Simulation summary

EAM (force field) predicts that TaNi5 (Cmmm) has a lowest optical phonon frequency at Γ (imaginary shown as negative) of 138.6 cm^-1.
DFT-PBEsol predicts that In4GaAs4Sb (R3m) has a formation energy of -0.16 eV atom⁻¹.
DFT-r2SCAN gives Co3Ge2 (R-3m) a N(E) within ~0.2 eV of E_F of 0.642 states/eV per atom, a degree of spin polarisation around E_F of -18.41 % and a largest on-site spin moment of 1.116 μ_B.
PET-OMat-S (machine-learned potential) gives Pt2B (P6_3/mmc) a lowest optical phonon frequency at Γ (imaginary shown as negative) of 21.39 cm^-1.
Experimentally, MgTe (P63mc) has a volume of 32.42 Å³/atom (diffraction). LDA+U+SOC predicts that magnesium telluride (P4_2/mnm) has a volume of 33.7 Å^3/atom.
WC predicts that InGeI2Br (Cm) (remark: doubtful: it includes the strain energy of another functional's geometry) has a formation energy of -0.57 eV atom⁻¹.
GFN1-xTB (tight binding) gives rhombohedral moly disulfide (strained +2.4% in shear between [1-100] and [0001]) (remark: doubtful: it relaxed to a cell whose proportions differ from the given one's by over 8%) an energy difference ΔE with respect to the unstrained lattice of 0.325 meV/atom and a tangential stress of 0.255 GPa.
DFT-PBEsol predicts that HfZrBi2S2 (Imm2) has a lowest optical phonon frequency at Γ (imaginary shown as negative) of -97.77 cm^-1.